At the GW (G0W0@HSE06) level, GeMoO4 (I41md) shows a computed E_g (direct) of 1.39 eV, a computed band gap with SOC of 0.86 eV, an energy separation between the spin-up and spin-down valence band maxima of 2.40 eV, an energy separation between the spin-up and spin-down conduction band minima of 0.71 eV, a quasi-particle pole strength at the valence band top of 0.74 and a renormalisation factor Z at the conduction-band minimum of 0.75.

At the HSE06 level, U2N3H (C2/m) shows a computed E_g (direct) of 1.09 eV.

According to HSE06, C17H10F4N2 (P-1) has a computed E_g (direct) of 2.89 eV and a computed band gap with SOC of 2.89 eV.

At the r2SCAN+rVV10 level, LaMnInTe3 (Cmcm) shows a computed E_g (direct) of 1.26 eV and a computed band gap with SOC of 1.13 eV.

According to HSE06, PdV3O9 (C2/c) has a computed E_g (direct) of 1.62 eV.

According to HSE06, SrCa(O2)2 (C2/m) has a computed E_g (direct) of 4.51 eV and a computed band gap with SOC of 4.40 eV.

At the r2SCAN+rVV10 level, Tl3Ce3PaS8 (R-3m) shows a computed E_g (direct) of 0.60 eV and a computed band gap with SOC of 0.39 eV.

At the HSE06 level, GeS (I4/m) shows a computed E_g (direct) of 2.24 eV and a computed band gap with SOC of 1.86 eV. Experiment gives GeS (Pnma) a smallest direct gap of 1.59 eV (single crystal, 295 K, photoreflectance) and a band gap of 1.6 eV.

At the HSE06 level, Pu(OH)2Br (P21/m) shows a computed E_g (direct) of 3.29 eV.

According to HSE06, Ba5Ir2O10 (C2221) has a computed E_g (direct) of 1.33 eV.

According to HSE06, Li5SbS (P4/mmm) has a computed E_g (direct) of 1.99 eV, a computed band gap with SOC of 1.13 eV and a computed smallest direct gap including spin–orbit coupling (SOC) of 1.82 eV.

According to HSE06, Na2Si3P3 (C2/m) has a computed E_g (direct) of 2.02 eV and a computed band gap with SOC of 1.85 eV.

At the HSE06 level, Rb2TlNbS4 (I-4) shows a computed E_g (direct) of 2.51 eV, a computed band gap with SOC of 2.22 eV and a computed smallest direct gap including spin–orbit coupling (SOC) of 2.44 eV.

According to HSE06, GaRhF6 (C2/m) has a computed E_g (direct) of 4.20 eV and a computed band gap with SOC of 4.10 eV.

According to HSE06, Sr2MnBr6 (P21/c) has a computed E_g (direct) of 4.81 eV.

At the HSE06 level, Tl2PaCl6 (P21/c) shows a computed E_g (direct) of 3.33 eV.

According to HSE06, Sr2Co2O5 (P1) has a computed E_g (direct) of 2.06 eV.

According to HSE06, SrCaCuO3 (C2/m) has a computed E_g (direct) of 3.49 eV.

According to HSE06, K3Na3HgF8 (R-3m) has a computed E_g (direct) of 5.13 eV, a computed band gap with SOC of 5.03 eV and a computed smallest direct gap including spin–orbit coupling (SOC) of 5.03 eV.

According to HSE06, Pb2NdAl3O8 (Pn-3m) (remark: 4f levels left out) has a computed E_g (direct) of 4.37 eV.

At the HSE06 level, NaPb (I41/acd) shows a computed E_g (direct) of 0.35 eV, a computed band gap with SOC of 0.34 eV and a computed smallest direct gap including spin–orbit coupling (SOC) of 0.44 eV.

According to HSE06, Ra3MnNb2O9 (P-3m1) has a computed E_g (direct) of 3.47 eV and a computed band gap with SOC of 3.35 eV.

At the HSE06 level, NaCdSb (Pnma) shows a computed E_g (direct) of 0.62 eV, a computed band gap with SOC of 0.42 eV and a computed smallest direct gap including spin–orbit coupling (SOC) of 0.42 eV.

According to HSE06, BaCaAsF (P4/nmm) has a computed E_g (direct) of 2.42 eV and a computed band gap with SOC of 2.10 eV.